DFT results

crystal	symmetry	case	method	remark	result	lab value
Cs2PdPt2Se4 (1 1 0) surface	Fmmm, no. 69	8.6 Å slab	rev-vdW-DF2	-	calculated band gap 0.00 eV	-
fcc La	Fm-3m	-	r²SCAN	-	average DOS within approximately ±0.4 eV of the Fermi level 1.643 states/eV per atom	-
AsB2N	C2/m, no. 12	substitutional oxygen on the nitrogen site, 25% O-doped, at a (010) biaxial strain of +3% (ordered structure's axes)	PBEsol+D3(BJ)	doubtful: the k-mesh, or the interpolation on it, may be too coarse	average DOS within approximately ±0.4 eV of the Fermi level 0.109 states/eV per atom	-
MgO	-	(10-10) film, about 12 Å thick, with Zn for the outermost Mg	r²SCAN	-	IP 5.91 eV	-
In2Ga2Al2Sb5As	P3m1	far pair	PBEsol	-	cell length a 8.776 Å; lattice parameter c 10.71 Å; d_min(As–As) 6.159 Å	-
HgTe	I-4m2	(100) surface, 8.8 Å film	r2SCAN+rVV10	doubtful: it includes the strain energy of another functional's geometry	surface energy σ 0.25 J/m2	-
GeSi3 (1 0 0) surface	Pmn21, no. 31	7.8-Å-thick slab passivated with hydrogen	r²SCAN	-	calculated band gap 1.99 eV	-
SiTi	-	(010) surface slab, with a thickness of about 13 Å	optB88-vdW	-	average DOS within approximately ±0.2 eV of the Fermi level 0.675 states/eV per atom	-
GeSe4Sn	P2/m, no. 10	-	LDA	-	average DOS within approximately ±0.4 eV of the Fermi level 0.275 states/eV per atom	-
MoS3SeTa	P3m1, no. 156	neutral molybdenum on the sulfur site (site 1 of 3), 24-atom supercell, elemental reference states	rev-vdW-DF2	-	formation energy 4.35 eV	-
AgInS2 (0 1 0) surface	Pna21, no. 33	4.1 Å slab	PBEsol	-	IP 5.90 eV	-
Ba2O3Pd	Immm, no. 71	substitutional phosphorus on the oxygen site (next to 1 Pd), 1 in every 15 substituted	LDA	doubtful: it includes the strain energy of another functional's geometry	ΔE_sub 5.46 eV	-
Y2PBrCl2	Pmmm	-	PBEsol	-	mean separation ⟨d⟩ between bromine and its 2 closest neighbors 2.693 Å	-
PbSO3	P21/m	(010) surface, 8.0 Å film	WC	-	IP 5.65 eV	-
MnO6P2	P-31m, no. 162	-	PBE	-	magnetization M 0.56 μB per atom	-
CO4Si (1 1 0) surface	C2221, no. 20	13.5 Å slab	r²SCAN	doubtful: it includes the strain energy of another functional's geometry	surface energy σ 0.23 J/m2	-
CNZr2 (11-20) surface	R-3m, no. 166	4.9 Å slab	r²SCAN	-	surface energy σ 3.32 J/m2	-
BiNbTe4 (1 0 0) surface	Pmn21, no. 31	7.6 Å slab	PBEsol	-	calculated minimum direct band gap 0.404 eV	-
HfO8Zr3	I-42m, no. 121	-	PBE	-	mean atomic volume 11.5 Å³/atom	-
HfMoFe2Sb2	R3m	(11-20) surface, 4.2 Å film	RPBE+U	doubtful	workfunction 3.97 eV	-
NbPSe	Immm	(100) surface, 5.1 Å film	PBEsol	-	mean NN distance 2.433 Å; slab thickness between the outermost nuclei 4.133 Å; minimum nearest-neighbour distance 2.202 Å	-
rhombohedral Bi2Se3	R-3m	sheet, 1 layer	HSE06@PBE	-	calculated minimum direct band gap 1.756 eV	Bi2Se3 (tetradymite-type, 2 quintuple layers, R-3m): optical gap = 0.8 eV (few layers, film, 2 layers, optical absorption)
AsBeGeP (11-20) surface	R3m, no. 160	3.8 Å slab	PBE	-	surface energy σ 0.58 J/m2	-
Mn3Sn	-	(0001) surface slab, with a thickness of about 8 Å	PBE	-	calculated band gap 0.00 eV	-
CuSn4	Ccce	(110) surface, 5.6 Å film	PBE	-	calculated band gap 0.00 eV	-
BiNa3O4	Cmmm, no. 65	substitutional nitrogen on the oxygen site (6-fold site), 25% N-doped, at a (001) biaxial strain of -0.8% (ordered structure's axes)	LDA	-	total spin magnetic moment of the cell 1 Bohr magnetons; largest local spin magnetic moment μ_spin 0.622 Bohr magnetons	-
CaMgO4	P21/c	-	MACE-MPA-0 (machine-learned potential)	-	compression modulus 111 GPa	-
α-La2S3 (0 1 0) surface	-	6.1 Å slab	LDA	-	mean NN distance 2.758 Å; slab thickness between the outermost nuclei 5.291 Å; minimum nearest-neighbour distance 2.667 Å	-
Fe2SeTe	P-6m2, no. 187	-	PBE	-	magnetization M 1.14 μB per atom	-
BN	P-6m2, no. 187	-	r2SCAN+rVV10	-	formation energy from the elements -1.41 eV atom⁻¹	BN (P63/mmc): formation enthalpy = -250 kJ/mol (298 K, NIST-JANAF thermochemical tables)
LiMgN	-	(101) surface slab, around 12 angstroms thick, outermost lithium swapped out for potassium	HSE06	-	IP 1.82 eV	-
PtNiSi2	Pmn21	(010) surface, 16.2 Å film	r²SCAN	-	average DOS within approximately ±0.2 eV of the Fermi level 0.389 states/eV per atom	-